Computed values

SnZrSr2O6 [I4/m, tetragonal] / revTPSS / calculated band gap 4.38 eV
LuMgAlC2 [P-4m2] / PET-OMAD-S (machine-learned potential) / energy of formation 0.14 eV/atom
MgPb2S2Se [P-3m1, trigonal], +1% (0001) biaxial strain / r2SCAN+rVV10 / energy relative to the unstrained cell 1.328 meV/atom / mean in-plane stress, positive in tension 0.921 GPa
Ni5PtFe2 [Pmm2, orthorhombic], +3% strain applied along the [001] axis / EAM (force field) / energy relative to the unstrained cell 2.781 meV/atom / uniaxial stress, positive in tension 2.808 GPa
SnZrO4 [Cmmm, orthorhombic], -3% (010) biaxial strain / r2SCAN+rVV10 / lowest optical phonon at the zone centre (negative if imaginary) 13.83 cm⁻¹
Pb2ZrBa3O9 [P-3m1, trigonal] / PBEsol (remark: doubtful) / hole mass (harmonic mean over directions) 1.159 m_e
LaAg2In [Fm-3m] / vdW-DF-C09 / volume 22.6 Å³/atom; vs experiment: volume = 22.90 Å³/atom (diffraction)
W3V [Cmmm, orthorhombic], +1% (001) biaxial strain / WC / density of states within about 0.2 eV of the Fermi level 0.482 states/eV per atom
ZnGeN2 [P-6m2, hexagonal], constrained to the ZnSiN2 lattice / PBEsol+D3(BJ) / calculated band gap 0.00 eV; vs experiment: unstrained ZnGeN2 (orthorhombic, Pna21): band gap = 3.3 eV
Rb2FBr [P4/mbm], +1% uniaxial strain along [100] / MACE-MPA-0 (machine-learned potential) / energy relative to the unstrained cell 0.271 meV/atom / uniaxial stress, positive in tension 0.267 GPa
Pd3Co3Fe2 [Fmmm, orthorhombic] / EAM (force field) / volume 12.8 Å³/atom
FeSe, free-standing 2D crystal / LDA (remark: doubtful) / density of states within about 0.2 eV of the Fermi level 0.695 states/eV per atom